Simulation summary

PBEsol predicts that the (11-20) surface of BaSrPdGa (space group R3m) (4.4 Å film) has a density of states within about 0.2 eV of the Fermi energy of 0.910 states/eV per atom.
LDA (VWN) gives Ba2SrCaO4 (space group P4/mmm, No. 123) (remark: doubtful) a directionally averaged hole effective mass (harmonic mean) of 0.851 m₀.
SevenNet-0 (machine-learned potential) predicts that CdSnAsP (space group I212121) has a shear sound speed (polycrystalline) of 1.750 km s⁻¹ and a Debye characteristic temperature from elastic data of 194.1 K.
r2SCAN predicts that Pb substituting for In (5-fold site) in SrMgIn3 (space group I-4m2) (1 in 15) has a density of states within about 0.4 eV of the Fermi energy of 0.276 states/eV per atom.
PBEsol predicts that MnFe2PtNi2 (1 1 0) (space group P4mm, No. 99) (3.7 Å film) (remark: not the ground state) has a density of states within about 0.2 eV of the Fermi energy of 0.954 states/eV per atom and a max. atomic spin moment ms of 3.827 μ_B.
PBEsol gives RuNi2Al3 (space group P4/mmm, No. 123) a min. optical phonon freq. at Γ (imag. as negative) of 133.7 1/cm.
PBEsol predicts that CrAl3 (space group P6_3/mmc, No. 194) has a net spin moment of 0.56 Bohr magnetons per atom.
PBEsol gives Hf3Rh2NiGa3 (space group P-62m, No. 189) a compression modulus of 170 GPa.
r²SCAN+rVV10 gives Cr3W3Os2S8 (space group P1, No. 1) a density of states within about 0.4 eV of the Fermi energy of 0.428 states/eV per atom.
MACE-MPA-0 (machine-learned potential) predicts that Pt5NiCu4 (1 1 0) (space group P4/mmm, No. 123) (5.8 Å film) has a surface formation energy of 1.73 J/m^2.
rVV10 gives InBi2Te4 (space group R-3m, No. 166) a V/N of 34.8 A^3/atom.
PBEsol gives the Mn_Al^0 defect in MnGaAl (space group P4_2/mmc, No. 131) (24-atom cell, from the pure elements) a formation energy E_f of 1.62 eV.
r²SCAN+rVV10 predicts that SrMnSn (space group P4/nmm, No. 129) has a max. atomic spin moment ms of 4.343 μ_B.
PBEsol predicts that a neutral Pd-on-Si antisite in Pd8Si2P (space group P-1) (33-atom cell, from the pure elements) has a formation energy E_f of 3.24 eV.
TASK gives TaFe2Pt (1 0 0) (space group I-4m2, No. 119) (5.6 Å film) a density of states within about 0.2 eV of the Fermi energy of 0.867 states/eV per atom, an electron spin polarization in an energy window around EF of -49.41 % and a max. atomic spin moment ms of 3.226 μ_B.
HSE06 predicts that Ti2NbIn (1 1 0) (space group Fm-3m, No. 225) (4.6 Å film) has a work function Φ of 4.24 eV.
HSE06 predicts that Sc2TiZn3 (space group P4/mmm, No. 123) has a density of states within about 0.2 eV of the Fermi energy of 0.578 states/eV per atom.
MS0 predicts that the Sb_Pt defect (site 1 of 2) in D024 TiPt3 (space group P6_3/mmc, No. 194) (1 in 24) (remark: doubtful: it includes the strain energy of another functional's geometry) has a substitutional energy of 2.07 eV.
HSE06 predicts that the F_S defect in dihafnium sulfide (space group P6_3/mmc, No. 194) (1 in 8) has a density of states within about 0.4 eV of the Fermi energy of 0.409 states/eV per atom.
PBEsol gives the Si_In defect (site 3 of 3) in In3Ga5P2As6 (space group P1, No. 1) (1 in 6) (remark: doubtful) a substitutional energy of 0.65 eV.
r2SCAN gives Ba4Sr2Ca3 (0 0 1) (space group C2/m, No. 12) (9.9 Å film) a density of states within about 0.2 eV of the Fermi energy of 1.489 states/eV per atom.
WC predicts that the (101) surface of Zr2N (space group I41/amd) (8.1 Å film) has a density of states within about 0.2 eV of the Fermi energy of 1.016 states/eV per atom.
HSE06 gives YScInAl (1 1 0) (space group F-43m, No. 216) (5.0 Å film) a density of states within about 0.2 eV of the Fermi energy of 0.709 states/eV per atom.
PBEsol predicts that BaSrSn2O4 (space group Pmm2, No. 25) (remark: doubtful) has an average electron effective mass of 0.84 m₀.
r²SCAN-L predicts that Ge substituting for Mo in CaMoO4 (space group C2/c) (1 in 4) has a calculated largest eigenvalue gap in the neighborhood of the Fermi level of 2.918 eV and a calculated ε(lowest unoccupied) − ε(highest occupied) of 0.296 eV. In the lab, undoped CaMoO4 (I41/a) shows a band gap of 4.76 eV (single crystal, optical absorption edge).
r²SCAN+rVV10 predicts that Ni3AuSb8 (0001) (space group R-3, No. 148) (7.3 Å film) has a calculated band gap of 0.00 eV.
r²SCAN+rVV10 predicts that a 2D slab of VPtS4 (space group C2/m, No. 12) (1 layer) has a net spin moment of 0.17 Bohr magnetons per atom.
SevenNet-0 (machine-learned potential) gives Te substituting for Se (site 2 of 7) in Be3Cd2Zn2Se7 (space group Cm) (1 in 21) a substitutional energy of 0.46 eV.
LDA+U gives VGeO4 (space group I4_1md, No. 109) a net spin moment of 0.17 Bohr magnetons per atom.
PBEsol gives the Al_i^0 defect in BaCu2Al3 (space group P6/mmm, No. 191) (36-atom cell) (remark: doubtful: a label or description may not fit the structure that was computed) a density of states within about 0.4 eV of the Fermi energy of 0.354 states/eV per atom.
MACE-MPA-0 (machine-learned potential) predicts that TiTaB3 (0 0 1) (space group Cmcm, No. 63) (7.7 Å film) has a surface formation energy of 3.55 J/m^2.
r2SCAN gives AuAg (1 1 0) (space group Pmma, No. 51) (12.2 Å film) a surface formation energy of 1.08 J/m^2.